Simulation summary

Within mTASK, Hf1 Mg1 P2 Ti2 (I4mm) (remark: doubtful: the average over energy may be far from the value at the Fermi level itself, and can even change the other way) is found to have a N(E) within ~0.2 eV of E_F of 0.739 states/eV per atom.

Within r2SCAN+SOC, In3 P2 Sb1 (I4/mmm) is found to have a N(E) within ~0.2 eV of E_F of 0.490 states/eV per atom.

As1 B1 Ba1 Ir2 (I4mm) (+3.6% [110]/[001] shear strain) was studied in MS-B86bl, where its N(E) within ~0.2 eV of E_F equals 0.277 states/eV per atom, its energy relative to the unstrained structure equals 3.107 meV/atom and its shear stress τ equals 1.431 GPa.

Ag2 Ni1 Sn4 (C2/m) was studied in r2SCAN+rVV10, where its N(E) within ~0.2 eV of E_F equals 0.351 states/eV per atom.

Within optB88-vdW, Al3 La2 Pd4 Si1 (P-4m2) ((100) plane strained biaxially by +0.8%) (remark: doubtful) is found to have a N(E) within ~0.2 eV of E_F of 0.634 states/eV per atom.

Within LDA, Zr4PbC2Se (P-6m2) is found to have a N(E) within ~0.2 eV of E_F of 0.362 states/eV per atom.

Y5LiIn4 (P4/mmm) (at 3 GPa) was studied in rMS-RPBEl, where its N(E) within ~0.2 eV of E_F equals 0.657 states/eV per atom.

Within TM, AgInSeTe (R3m) is found to have a N(E) within ~0.2 eV of E_F of 0.254 states/eV per atom.

Mn1 Pd5 Si1 (P4/mmm) (ε_biax = +3.6% in the (001) plane, all other strains zero) was studied in TPSS, where its N(E) within ~0.2 eV of E_F equals 0.354 states/eV per atom, its DOS spin polarization near E_F equals 11.58 %, its largest on-site spin moment equals 4.053 μB, its energy relative to the unstrained structure equals 39.81 meV/atom and its half-trace of the in-plane stress tensor (compression negative) equals 10.88 GPa.

Within LDA, As4 Cd2 Pb1 Si1 (I-42m) is found to have a N(E) within ~0.2 eV of E_F of 0.230 states/eV per atom.

Within PBEsol, Co1 Fe6 Ni1 Pt2 (P4mm) (at 2.5 gigapascals) is found to have a N(E) within ~0.2 eV of E_F of 0.856 states/eV per atom, a DOS spin polarization near E_F of -44.05 % and a largest on-site spin moment of 2.882 μB.

CoPd (Pmma) (+3% biaxial strain in the (001) plane, other dimensions held) was studied in LDA, where its N(E) within ~0.2 eV of E_F equals 1.223 states/eV per atom, its avg. Fermi velocity v_F equals 2.449 10⁵ m/s, its DOS spin polarization near E_F equals -77.24 %, its largest on-site spin moment equals 1.877 μB, its energy relative to the unstrained structure equals 35.32 meV/atom and its half-trace of the in-plane stress tensor (compression negative) equals 13.70 GPa. Experiment gives unstrained CoPd (alloy, Fm-3m) an ordered moment of 2 μB (for Co, neutron diffuse scattering).

Within PBEsol, Co1 Mn2 Pd5 (P3m1) is found to have a N(E) within ~0.2 eV of E_F of 1.150 states/eV per atom, a DOS spin polarization near E_F of 0.87 % and a largest on-site spin moment of 3.678 μB.

La2Ni2In (P4/mbm) (+2.4% biaxial strain in the (100) plane) was studied in r²SCAN, where its N(E) within ~0.2 eV of E_F equals 0.714 states/eV per atom, its energy relative to the unstrained structure equals 6.206 meV/atom and its half-trace of the in-plane stress tensor (compression negative) equals 1.844 GPa.

Within r2SCAN+SOC, Al1 Ir6 Zr1 (P4/mmm) (+2% [001] uniaxial strain, lateral dimensions fixed) is found to have a N(E) within ~0.2 eV of E_F of 0.807 states/eV per atom, an energy relative to the unstrained structure of 7.184 meV/atom and an axial stress under uniaxial loading (tensile positive) of 7.539 GPa.

Ge1 Ni1 Tm1 (P6_3/mmc) (in the TmAuGe lattice) was studied in HSE06, where its N(E) within ~0.2 eV of E_F equals 0.503 states/eV per atom, its DOS spin polarization near E_F equals -2.71 % and its largest on-site spin moment equals 1.985 μB.

Fe5 Sc1 (P6/mmm) was studied in MS-B86bl, where its N(E) within ~0.2 eV of E_F equals 0.853 states/eV per atom, its DOS spin polarization near E_F equals 1.08 % and its largest on-site spin moment equals 2.375 μB.

Au5 Zr3 (P4/mmm) was studied in PBEsol, where its N(E) within ~0.2 eV of E_F equals 0.645 states/eV per atom.

Within LDA, Pt2FeCo (Imm2) is found to have a N(E) within ~0.2 eV of E_F of 1.162 states/eV per atom, an avg. Fermi velocity v_F of 2.367 10⁵ m/s, a DOS spin polarization near E_F of -51.29 % and a largest on-site spin moment of 2.802 μB.

Within BEEF-vdW, Au2 Ga2 Pt3 (R-3m) is found to have a N(E) within ~0.2 eV of E_F of 0.421 states/eV per atom.

Within PBEsol, Au1 In1 Pd4 (Cmmm) is found to have a N(E) within ~0.2 eV of E_F of 0.458 states/eV per atom, a G_H of 51.36 GPa, an E_Hill of 140.5 GPa, a ν_VRH of 0.368, a longitudinal wave velocity of the polycrystalline aggregate of 4.349 km/s and a transverse wave speed c_T in a polycrystalline solid of 1.986 km/s.

Within LDA, Ag4Cu5 (I4/mmm) is found to have a N(E) within ~0.2 eV of E_F of 0.311 states/eV per atom.

Ag1 Al4 Ir1 Sc2 (Amm2) ((010) plane strained biaxially by -0.5%) was studied in r²SCAN, where its N(E) within ~0.2 eV of E_F equals 0.412 states/eV per atom, its energy relative to the unstrained structure equals 0.578 meV/atom and its half-trace of the in-plane stress tensor (compression negative) equals -0.950 GPa.

Within PBEsol, Ag3BiSe4 (I-42m) is found to have a N(E) within ~0.2 eV of E_F of 0.569 states/eV per atom.